Calculated properties

Formula	Symmetry	Case	Functional	Remark	Result	observed
ordered WS$_{1.5}$Se$_{0.5}$	Pm, no. 6	-	GFN1-xTB (tight binding)	-	computed bandgap energy 1.60 eV	-
MnCo$_{2}$Pt$_{3}$Ni$_{2}$	P4mm, no. 99	-	DFT-r2SCAN	-	average DOS within approximately ±0.2 eV of the Fermi level 0.827 states/eV per atom; near-E$_{F}$ spin polarization -54.63 %; maximum atom-resolved spin moment 3.417 Bohr magnetons	-
KBaI$_{3}$	R$\bar{3}$, no. 148	-	DFT-PBE	-	hole eff. mass (directional harmonic avg.) 1.361 m_e; E − E(P4/mbm) -69.25 meV atom⁻¹	-
gallium monophosphide (GaP)	-	-	GFN1-xTB (tight binding)	-	mean atomic volume 22.5 Å^3/atom	volume = 20.24 Å³/atom (diffraction)
Ge2SiC	Pmm2	-2% uniaxial strain along [010]	DFT-PBE	without LO-TO splitting	top zone-centre optical mode 732 cm-1	-
Mg$_{17}$La$_{2}$Mn$_{4}$	Cm, no. 8	-	DFT-PBE	-	mean atomic volume 22.6 Å^3/atom	-
ordered Cd$_{0.5}$Zn$_{0.5}$Se$_{0.5}$Te$_{0.5}$	P3m1, no. 156	(10$\bar{1}$0)-plane biaxial strain: -1.5%	DFT-HSE06	doubtful: it includes the strain energy of another functional's geometry	energy relative to the unstrained structure 0.812 meV atom⁻¹	-
Ag$_{2}$PdSn	Pm, no. 6	-	DFT-PBE	-	ΔE$_{f}$ -0.17 eV per atom	-
CoMnSb	I$\bar{4}$m2, no. 119	-	SCAN	not the ground state	computed bandgap energy 0.00 eV	-
Ba3SrTa2O9	P-3m1	-2% biaxial strain in the (11-20) plane	DFT-PBEsol	-	hole eff. mass (directional harmonic avg.) 1.528 m_e; energy relative to the unstrained structure 8.020 meV atom⁻¹; average in-plane stress (σ$_{xx}$ + σ$_{yy}$)/2 (tensile > 0) -4.167 GPa	-
ordered CuIn$_{0.5}$Ga$_{0.5}$O$_{2}$	P$\bar{3}$m1, no. 164	-	MACE-MPA-0+D3(BJ) (machine-learned potential)	-	mean atomic volume 12.6 Å^3/atom	-
ordered Hf$_{0.75}$Ti$_{0.25}$O$_{2}$	Cmmm, no. 65	-	SevenNet-0 (machine-learned potential)	-	ΔE$_{f}$ -3.34 eV per atom	-